{"formula": "GdPtBi", "sg": "F-43m", "xc": "PW91+U", "total magnetic moment per atom [μ_B/atom]": 2.3, "lab value": "saturation moment per atom 2.167 μB (single crystal, in a saturating field, 1.4 K, high-field magnetisation)"}
{"formula": "Ca2N", "sg": "R-3m", "case": "(11-20) surface, 8.9 Å film", "xc": "PET-OMAD-S (machine-learned potential)", "γ_surf [J/m^2]": 0.8}
{"formula": "cubic Pt3In7", "sg": "Im-3m, #229", "case": "Ag at the In position (4-fold site), 1 in 28", "xc": "PET-OMat-S (machine-learned potential)", "energy of substitution [eV]": 0.6}
{"formula": "tetragonal CoSbO4", "sg": "I-4m2, #119", "xc": "DFT (PBE)", "DOS within ~0.2 eV of E_F [states/eV per atom]": 0.368, "spin polarization P close to the Fermi level [%]": -52.13}
{"formula": "HfZr3", "sg": "P63/mmc", "case": "(0001) surface, 5.1 Å film", "xc": "DFT (PBEsol)", "E_vac − E_F [eV]": 4.2}
{"formula": "monoclinic InGaPSb", "sg": "Cm, #8", "xc": "PBE+D3", "remark": "doubtful: it includes the strain energy of another functional's geometry", "formation enthalpy [eV/atom]": -0.1}
{"formula": "wurtzite-derived MgGeN2", "case": "C at the N position (site 2 of 2), 12.5% C", "xc": "DFT (LDA)", "cell parameter a [Å]": 5.452, "b lattice parameter [Å]": 6.606, "length of lattice vector c [Å]": 5.221, "average bond length at the dopant site (4 nearest neighbors) [Å]": 2.025, "relative change in volume per atom [%]": 2.156}
{"formula": "trigonal Cs2NaCl3", "sg": "P-3m1, #164", "case": "neutral Na vacancy defect, 24-atom cell, from the pure elements", "xc": "DFT (PBEsol)", "E_form [eV]": 4.8}
{"formula": "SnGeBi4Te8", "sg": "P-1", "xc": "rVV10", "harmonic mean of the directional hole effective masses [m_0]": 0.104}
{"formula": "hexagonal MgZnSe2(10-10) surface", "sg": "P63mc, #186", "case": "10.6 Å film", "xc": "SevenNet-l3i5 (machine-learned potential)", "γ_surf [J/m^2]": 0.5}
{"formula": "rhombohedral perovskite BiAlO3(11-20) surface", "case": "8.0 Å film", "xc": "DFT (r2SCAN)", "conduction band minimum below the vacuum level [eV]": 3.3}
{"formula": "Cd2Bi2S4IBr", "sg": "Cm", "xc": "PBE0", "calculated E_gap [eV]": 3.2}
{"formula": "rhombohedral IrCo(11-20) surface", "sg": "R-3m, #166", "case": "9.2 Å film", "xc": "MACE-MPA-0 (machine-learned potential)", "γ_surf [J/m^2]": 2.6}
{"formula": "orthorhombic HfPdSi", "sg": "Pnma, #62", "xc": "DFT (PBE)", "atomic volume [Å³/atom]": 16, "lab value": "volume 16.05 Å³/atom (diffraction)"}
{"formula": "orthorhombic GeSe2", "sg": "Fdd2, #43", "xc": "hybrid DFT (HSE06)", "calculated E_gap [eV]": 2.4, "lab value": "GeSe2 (P21/c): band gap 2.74 eV (at an unstated temperature)"}
{"formula": "hexagonal Ge3C", "sg": "P-6m2, #187", "case": "neutral C vacancy defect, 32-atom cell", "xc": "LAK", "DOS within ~0.4 eV of E_F [states/eV per atom]": 0.128}
{"formula": "HfTiO4", "sg": "C2/m", "case": "(001) surface, 19.5 Å film", "xc": "optB88-vdW", "VBM depth below vacuum [eV]": 8.4}
{"formula": "rhombohedral TaS2", "sg": "R-3m, #166", "xc": "PBE+D3(BJ)", "formation enthalpy [eV/atom]": -1.1, "lab value": "TaS2 (phase not stated): formation enthalpy -354 kJ/mol (298.15 K)"}
{"formula": "Y2ScGaN4", "sg": "Cm", "case": "(010) surface, 6.5 Å film", "xc": "PW91", "remark": "doubtful: it includes the strain energy of another functional's geometry", "γ_surf [J/m^2]": 1.5}
{"formula": "trigonal Co3Al2Fe", "sg": "P-3m1, #164", "xc": "PET-OMat-S (machine-learned potential)", "formation enthalpy [eV/atom]": -0.4}
{"formula": "orthorhombic HfMo2Si6(001) surface", "sg": "C222, #21", "case": "19.5 Å film", "xc": "PET-OMAD-S (machine-learned potential)", "γ_surf [J/m^2]": 2.0}
{"formula": "Bi2Sb2TeSe5", "case": "nanosheet", "xc": "revPBE+D3(BJ)", "remark": "doubtful: it includes the strain energy of another functional's geometry", "mixing enthalpy ΔH_mix with respect to BiSbTe3 and BiSbSe3 in the same 2D structure [meV per atom]": 20.44}
{"formula": "TiO2(B)", "sg": "C2/m", "case": "(110) surface, 7.1 Å film", "xc": "PET-OMat-S+D3(BJ) (machine-learned potential)", "γ_surf [J/m^2]": 0.8, "lab value": "TiO2 (rutile, P42/mnm): mean surface energy 2.2 J/m² (calorimetry)"}
{"formula": "monoclinic Pb2Cd3HgSe2Te4", "sg": "Cm, #8", "xc": "DFT (PBEsol)", "formation enthalpy [eV/atom]": -0.3}
{"formula": "monoclinic NbWGe2Si2", "sg": "Cm, #8", "xc": "DFT (PBE)", "remark": "doubtful: it includes the strain energy of another functional's geometry", "formation enthalpy [eV/atom]": -0.2}
{"formula": "Ti2CoNiSi2", "sg": "Pmn21", "case": "(100) surface, 7.3 Å film", "xc": "DFT (PBEsol)", "remark": "doubtful: it includes the strain energy of another functional's geometry", "γ_surf [J/m^2]": 2.9}
{"formula": "SnGeSe4", "sg": "C2/m", "case": "sheet, 1 layer", "xc": "PBE+D3", "conduction band minimum below the vacuum level [eV]": 5.4}
{"formula": "trigonal Ta2NbC3(10-10) surface", "sg": "P-3m1, #164", "case": "5.4 Å film", "xc": "DFT (PBE)", "E_vac − E_F [eV]": 4.3}
{"formula": "monoclinic HfTiIr2Si4", "sg": "Pm, #6", "case": "neutral Si vacancy defect (site 4 of 4), 32-atom cell, from the pure elements", "xc": "DFT (PBEsol)", "E_form [eV]": 0.4}
{"formula": "B2PN", "sg": "P-4m2", "case": "O substituting for P, 1 in 8", "xc": "DFT (PBE)", "total magnetization of the cell [μ_B]": 0.999, "highest spin moment of any atom [μ_B]": 0.173}
{"formula": "inverse Heusler Mn2CoAl(110) surface", "case": "4.0 Å film", "xc": "DFT (PBEsol)", "γ_surf [J/m^2]": 2.8}
{"formula": "Ga5PAs4", "sg": "Cm", "case": "Si substituting for As (site 1 of 2), 1 in 12", "xc": "PET-OMat-S (machine-learned potential)", "energy of substitution [eV]": 1.1}